Computed values

r2SCAN gives Zn$_5$GaSn (P4/mmm) a density of 6.895 g/cm3, a mean NN distance of 2.671 Å, a unit cell dimension a of 4.092 Å, a lattice parameter c of 7.412 Å and a mean radius of the first coordination shell around the zinc site of 2.921 Å. r2SCAN predicts that KAuS$_2$ (P4/mbm) has a density of 5.015 g/cm3, a mean NN distance of 2.616 Å, a unit cell dimension a of 7.518 Å, a lattice parameter c of 3.517 Å and an average distance from S to its 2 nearest neighbors of 2.367 Å. r2SCAN gives Zr$_4$Ta$_4$Si$_3$Ge (Amm2) a density of 9.434 g/cm3, a mean NN distance of 2.754 Å, a unit cell dimension a of 5.445 Å, a unit-cell parameter b of 5.445 Å, a lattice parameter c of 14.79 Å and an average distance from Ge to its 9 nearest neighbors of 2.790 Å. r2SCAN predicts that In5AlN6 (Pmm2) has a density of 6.485 g/cm3, a mean NN distance of 2.069 Å, a unit cell dimension a of 3.446 Å, a unit-cell parameter b of 10.43 Å, a lattice parameter c of 4.881 Å and an average distance from the N site to its 4 nearest neighbors of 2.121 Å. PBEsol gives Pb$_4$Se$_3$Te (Imm2) a density of 6.854 g/cm3, a mean NN distance of 2.959 Å, a unit cell dimension a of 4.793 Å, a unit-cell parameter b of 12.44 Å, a lattice parameter c of 9.702 Å and an average distance from the Pb site to its 4 nearest neighbors of 3.025 Å. r2SCAN gives LiAu (P4/nmm) (4/4 SL) a density of 9.572 g/cm3, a mean NN distance of 2.657 Å, a unit cell dimension a of 3.414 Å, a lattice parameter c of 12.14 Å, an average distance from Li to its 8 nearest neighbors of 2.862 Å and an average distance from Au to its 8 nearest neighbors of 2.791 Å. r2SCAN+rVV10 predicts that Mg3NCl2I (Pm) has a density of 2.915 g/cm3, a mean NN distance of 2.225 Å, a unit cell dimension a of 6.465 Å, a unit-cell parameter b of 3.744 Å, a lattice parameter c of 6.703 Å and a cell angle beta (conventional cell) of 91.97 °. r2SCAN gives RuSn$_2$ (I4/mcm) a density of 9.574 g/cm3, a mean NN distance of 2.789 Å, a unit cell dimension a of 6.380 Å, a lattice parameter c of 5.770 Å and an average distance from the Ru site to its 10 nearest neighbors of 2.808 Å. As measured, RuSn2 (I4/mcm) has a = 6.389, c = 5.693 Å (diffraction). r2SCAN predicts that Li$_2$YSbTe$_3$Se (Pm) has a density of 5.127 g/cm3, a mean NN distance of 2.820 Å, a unit cell dimension a of 7.511 Å, a unit-cell parameter b of 4.229 Å, a lattice parameter c of 7.531 Å and a cell angle beta (conventional cell) of 111.7 °. PBEsol gives Zr$_3$P$_4$ (R$\bar{3}$m) a density of 4.942 g/cm3, a mean NN distance of 2.580 Å, a unit cell dimension a of 4.577 Å, a lattice parameter c of 22.09 Å and a mean radius of the first coordination shell around the zirconium site of 2.754 Å. r2SCAN gives Sn$_4$Ge$_2$Si$_3$C$_3$ (P1) a density of 5.191 g/cm3, a mean NN distance of 2.203 Å, a unit cell dimension a of 6.567 Å, a unit-cell parameter b of 6.579 Å, a lattice parameter c of 6.684 Å and an average nearest-neighbor distance for germanium atoms of 2.068 Å. r2SCAN predicts that YNb$_2$Ge$_2$ (I4/mmm) has a density of 7.132 g/cm3, a mean NN distance of 2.682 Å, a unit cell dimension a of 4.039 Å, a lattice parameter c of 11.99 Å and an average distance from the Nb site to its 8 nearest neighbors of 2.768 Å.